First-principles data

| Formula | Space group | Case | Method | Result | measured |
|---|---|---|---|---|---|
| Cu2MgZrO4 | Pbcm | - | r²SCAN | calculated density 5.07 g/cc; energy relative to competing phases 56 meV/atom; atomisation energy per atom 5.59 eV per atom | - |
| BaSi3O7 | P2_1/c, no. 14 | H_{i} center | r²SCAN, against HSE06's band edges | donor ionisation energy (E_C − E_D) 2.13 eV; depth of the deepest CTL from the closest band edge 2.13 eV; E_A − E_V 4.57 eV; ΔE_form(H_i, q = +1, E_F = E_VBM) for a H2 gas reservoir -2.60 eV | - |
| CaBi2O4 | C2/c, no. 15 | Pb_{Bi} center | the study of a defect (r²SCAN, along one configuration coordinate) | defect Huang-Rhys factor S 16.1 | - |
| PdInSn (101) | Cmce, no. 64 | - | r²SCAN | surface energy 0.85 J m⁻² | - |
| PbAs2O6 | C2/c | (110) surface | the study of adsorption in HSE06 (starting from r²SCAN's structures) | E_ads(H) from HSE06 0.61 eV | - |
| GaAl2Se3 | P-31m, no. 162 | - | r²SCAN+rVV10 | magnetic moment per atom 0.00 μB/atom | - |
| Fe2RhBO6 | Pna2_1, no. 33 | - | r²SCAN+U | magnetic moment per atom 0.00 μB/atom | - |
| Cd3Te2Cl2 | C2/c, no. 15 | - | r²SCAN+rVV10 | atomic volume 30.1 Å3/atom | - |
| LaNbO4 | I41/a | - | HSE | calculated band-gap energy 5.88 eV | LaNbO4 (monoclinic fergusonite, C2/c): band gap = 4.35 eV (powder, UV-vis diffuse reflectance) |
| double perovskite Ba2ScTaO6 | Fm-3m | N on O's site | r²SCAN, against HSE06's band edges | donor ionisation energy (E_C − E_D) 3.16 eV; E_A − E_V 1.84 eV; depth of the deepest energy level introduced by nitrogen 1.84 eV | - |
| Li4Pt7As6 | Im-3m, no. 229 | - | r²SCAN | atomic volume 16.1 Å3/atom | - |
| Li2CaHf2N4 | R-3m, no. 166 | - | r²SCAN | calculated density 7.65 g/cc; atomisation energy per atom 5.69 eV per atom | - |